DFT results

According to MACE-MPA-0 (machine-learned potential), Cr6 Pd1 Ru1 [Pm-3, #200] has a bulk modulus K of 163 GPa.
According to PBEsol, Ta2TiSi3C6 [P3m1] has a bulk modulus K of 205 GPa.
At the MEAM (force field) level, Ni2 Ti1 [Immm, #71] (remark: doubtful: it relaxed to a cell whose proportions differ from the given one's by over 8%) shows a bulk modulus K of 137 GPa.
According to PET-OMAD-S (machine-learned potential), S2 Sb1 Sc4 [Cmcm, #63] has a bulk modulus K of 88 GPa.
At the r2SCAN level, La4 P2 Sb1 Te1 [P2/m, #10] (cell parameters taken from La4SbP2Se) shows a bulk modulus K of 79 GPa.
According to HSE06, Pd8 Ta1 [I4/mmm, #139] has a bulk modulus K of 190 GPa.
At the PET-OMAD-S (machine-learned potential) level, ordered GaSe0.25S0.75 [Cmmm, #65] shows a bulk modulus K of 69 GPa.
At the r2SCAN level, Mn1 Zn1 [P4/mmm, #123] shows a bulk modulus K of 95 GPa.
According to PET-OMat-S (machine-learned potential), Co4 Ni1 Si4 V3 [Pm, #6] has a bulk modulus K of 195 GPa.
According to SevenNet-0+D3(BJ) (machine-learned potential), Hf1 O8 Si1 Zr2 [Immm, #71] has a bulk modulus K of 205 GPa.
At the LDA level, As1 Cd1 In1 Te1 [R3m, #160] shows a bulk modulus K of 55 GPa.
According to r2SCAN, Sn1 V7 [I4/mmm, #139] has a bulk modulus K of 182 GPa.
According to PBEsol, Au1 In6 Ni1 Pd4 [I4/mmm, #139] has a bulk modulus K of 127 GPa.
According to HSE06, Ti4TaC5 [I4/m] has a bulk modulus K of 293 GPa.
At the HSE06 level, Al1 Nb2 [I4/mmm, #139] shows a bulk modulus K of 151 GPa.
According to r2SCAN, Co4 Ga1 Mg3 [P4/mmm, #123] (remark: doubtful: it relaxed to a cell whose proportions differ from the given one's by over 8%) has a bulk modulus K of 94 GPa.
At the PET-MAD-S 1.6 (machine-learned potential) level, As1 Bi5 Ga6 [C222, #21] shows a bulk modulus K of 45 GPa.
According to MACE-MPA-0 (machine-learned potential), Al4 Fe5 Ge1 [P4/mmm, #123] has a bulk modulus K of 149 GPa.
According to LDA, simple cubic As (remark: doubtful) has a bulk modulus K of 92 GPa. In the lab, As (R-3m) shows a bulk modulus of 41.2 GPa (single crystal, single-crystal X-ray diffraction in helium at room temperature).
According to MACE-MPA-0 (machine-learned potential), AgNa2AsS4 [Pmn21] has a bulk modulus K of 22 GPa.
At the SevenNet-l3i5 (machine-learned potential) level, KSbF6 [R-3] shows a bulk modulus K of 14 GPa.
At the WC level, Ca1 S3 Sn2 [P-3m1, #164] shows a bulk modulus K of 62 GPa.
At the PET-OMat-S (machine-learned potential) level, Mo1 Ta1 V4 [Cmmm, #65] shows a bulk modulus K of 183 GPa.
At the PBEsol level, Rh4 Sn1 Zn3 [I4/mmm, #139] shows a bulk modulus K of 199 GPa.
According to PBEsol, Ga1 Pt1 S8 W4 [F-43m, #216] has a bulk modulus K of 143 GPa.
At the r2SCAN level, Cu7 Pb1 [Fm-3m, #225] shows a bulk modulus K of 130 GPa.
According to PBEsol, Cd1 Hg2 Te3 [P-3m1, #164] has a bulk modulus K of 58 GPa.
At the PET-OMat-S (machine-learned potential) level, Al2 Pt1 Sr1 [P21/m, #11] shows a bulk modulus K of 63 GPa.
At the PET-MAD-S 1.6 (machine-learned potential) level, Cd3 Hg3 S1 Se5 [P3m1, #156] shows a bulk modulus K of 49 GPa.
At the r²SCAN+rVV10 level, O1 Pb1 [Pmn21, #31] shows a bulk modulus K of 28 GPa. Experimentally, O1 Pb1 (phase not stated) has a bulk modulus of 23.1 GPa.
At the SevenNet-0 (machine-learned potential) level, Cd1 Cs1 F6 Sc1 [P312, #149] shows a bulk modulus K of 26 GPa.
At the WC level, ordered Ba0.5Sr0.5In [R3m, #160] shows a bulk modulus K of 22 GPa.